We ran PBE+D3 on GaAlSb2 [P3m1, trigonal] (+0.75% strain applied along the [11-20] axis) and found that its hole mass (harmonic mean over directions) is 0.094 m_e. We ran DFT-PBEsol on rutile TiO2 [P42/mnm] and found that its calculated band gap is 1.91 eV. In experiments on it, the band gap is 3.05 eV (rutile, 298 K). We ran HSE06@PBE on Sn2GeSiO8 [Cmmm] (+0.75% uniaxial strain along [010]) and found that its calculated band gap is 3.23 eV. When SC16 GaAs [Pa-3] is calculated with PET-MAD-S 1.6 (machine-learned potential), the volume is 21.1 Å³ per atom. In experiments on GaAs (F-43m), the volume is 22.59 Å³/atom (diffraction). We ran DFT-PBEsol on Nb2S5 [I4/mmm, tetragonal] and found that its density of states within about 0.2 eV of the Fermi level is 0.446 states/eV per atom. We ran r²SCAN+rVV10 on W2S3Te [Pmc21] (remark: doubtful) and found that its mean electron mass is 0.57 electron masses. We ran DFT-PBE on MoTiSi2 [P-6m2] and found that its bulk modulus is 159 GPa. When AgInBi2 [P-6m2] is calculated with MACE-MPA-0 (machine-learned potential), the shear modulus (Hill average) is 9.08 GPa, the Young's modulus (Hill average) is 25.48 GPa, the elastic constant C11 is 48.84 GPa, the elastic constant C12 is 40.14 GPa, the elastic constant C13 is 38.45 GPa and the elastic constant C33 is 67.18 GPa.